orthorhombic Ni₅In₂ [No. 66], biaxially strained by +1.5% in the (001) plane by PET-OMat-S (machine-learned potential) => volume 13.9 Å³ per atom
Pd5Ni4 [Immm], spins ferromagnetic by r2SCAN => volume 13.3 Å³ per atom
trigonal In₃Al₃P₂As₄ [No. 156], biaxially strained by +1.5% in the (0001) plane by r2SCAN => volume 25.2 Å³ per atom
AgC2N3 [Pnma], -3% biaxial strain in the (001) plane by r2SCAN => volume 14.3 Å³ per atom [measured: unstrained AgC2N3 (Pnma): volume = 14.53 Å³/atom (diffraction)]
tetragonal RhCo₄Ga₅ [No. 123], -0.5% [001] uniaxial strain by PBEsol => volume 11.8 Å³ per atom
B2 CoGa [No. 221], biaxially strained by -1.5% in the (111) plane by AM05 => volume 11.2 Å³ per atom [measured: unstrained CoGa (Pm-3m): volume = 11.98 Å³/atom (diffraction)]
rhombohedral Ag₄CuCl₅ [No. 160] by PET-MAD-S 1.6 (machine-learned potential) => volume 24.6 Å³ per atom
Zn3Sb2 [P-3m1] by r2SCAN => volume 22.1 Å³ per atom